CuCo7Ta3Mo in P3m1 was studied in PET-OMat-S (machine-learned potential), where its formation energy from the elements equals -0.1 eV atom⁻¹. Within r2SCAN, L21 FeCo2Si (shear strain of +5.4% between the [001] and [110] directions) is found to have a near-Fermi-level density of states (DOS, window half-width ≈ 0.2 eV) of 0.151 states/eV per atom, an avg. Fermi velocity v_F of 10.09 10⁵ m/s, a spin polarisation of the electronic states near the Fermi level of 78.23 % and a highest spin moment of any atom of 3.174 μ_B. Measurements on unstrained FeCo2Si (L2_1 full Heusler, Fm-3m) find an ordered moment of 2.6 μB (for Fe, 300 K, XMCD at L2). Within AK13, GeF4 in I-43m (at 1 GPa) is found to have a strong-absorption edge at α = 10 × 10⁴ cm⁻¹ of 8.000 eV, a power reflection coefficient at 589 nm of 2.028 %, a real part of the complex refractive index at 589 nm of 1.332, a k (589 nm) of 0.000, a real part of the complex refractive index at 193 nm of 1.423 and a k (193 nm) of 0.000. Within r2SCAN, SnRhTe in P21/c is found to have a computed electronic band gap of 0.2 eV. Within LDA, ordered Sn0.5Si0.5P in I-42d is found to have a near-Fermi-level density of states (DOS, window half-width ≈ 0.2 eV) of 0.142 states/eV per atom. Within RPA@r²SCAN, ordered NaBr0.5I0.5 in P4/mmm (P2/m ordering, 67% unlike pairs) is found to have a total-energy difference E − E(ordered R-3m) of 12.36 meV per atom. Within rev-vdW-DF2, ReWZr2S8 in Pmm2 (shear strain of +3% between the [100] and [001] directions) is found to have a computed electronic band gap of 0.0 eV. Al4CuZnO8 in F-43m was studied in r2SCAN, where its magnetic moment equals 0.1 μB per atom.